Calculated properties

Calculations on hexagonal close-packed Ni with PBE yield an average volume per atom of 11 A^3/atom. Measurements on Ni (Fm-3m) find a volume of 10.94 Å³/atom (diffraction). With CHGNet 0.3.0 (machine-learned potential), we obtain for cubic AlAs ((110) biaxial strain, ε = +1.6%) an average volume per atom of 24 A^3/atom. Experimentally, unstrained AlAs (F-43m) has a volume of 22.67 Å³/atom (diffraction). Calculations on WSnS4 in P-6m2 (at 1.5 GPa) with optB88-vdW yield an average volume per atom of 20 A^3/atom. With PBE+D3(BJ), we obtain for Bi2Sb4Se2Te7 in Cm, monoclinic ((100) biaxial strain, ε = +3%) an average volume per atom of 33 A^3/atom. With PET-OMat-S (machine-learned potential), we obtain for La2IrCuSb4 in P-4m2 an average volume per atom of 25 A^3/atom. With PBEsol, we obtain for Na2Si2Se5 in Cmcm, orthorhombic ((100) biaxial strain, ε = -0.75%) an average volume per atom of 26 A^3/atom. Calculations on CuCsO in Cmcm, orthorhombic with PBEsol (remark: doubtful) yield an average volume per atom of 25 A^3/atom. Experiment gives it a volume of 25.60 Å³/atom (diffraction). Calculations on Zr4GeSi7 in C2 with PBEsol yield an average volume per atom of 16 A^3/atom. With PBE, we obtain for Ba2TiTaO6 in P4/mmm an average volume per atom of 14 A^3/atom. With PBEsol, we obtain for α-Ga4GeO8 in C2/m, monoclinic ((010) biaxial strain, ε = +1%) an average volume per atom of 11 A^3/atom. In the lab, unstrained Ga4GeO8 (C2/m) shows a volume of 10.84 Å³/atom (diffraction). With PET-OMat-S (machine-learned potential), we obtain for CdLa2Ge in Amm2, orthorhombic an average volume per atom of 30 A^3/atom. Calculations on CuTi in P-6m2, hexagonal with MACE-MPA-0 (machine-learned potential) yield an average volume per atom of 15 A^3/atom. In the lab, CuTi (P4/mmm) shows a volume of 14.08 Å³/atom (diffraction). Calculations on WNbCSi in R3m with PBE yield an average volume per atom of 14 A^3/atom. Calculations on SnCdO3 in R32, rhombohedral ((0001) biaxial strain, ε = -1.5%) with PBEsol yield an average volume per atom of 13 A^3/atom. Calculations on alpha-quartz SiO2 in P3221 with PBEsol yield an average volume per atom of 13 A^3/atom. When it is measured, the volume is 12.54 Å³/atom (diffraction). With PBEsol, we obtain for CaFeSi2O6 in C2/c (-2% biaxial strain in the (100) plane) an average volume per atom of 11 A^3/atom. Experiment gives unstrained CaFeSi2O6 (C2/c) a volume of 11.25 Å³/atom (diffraction).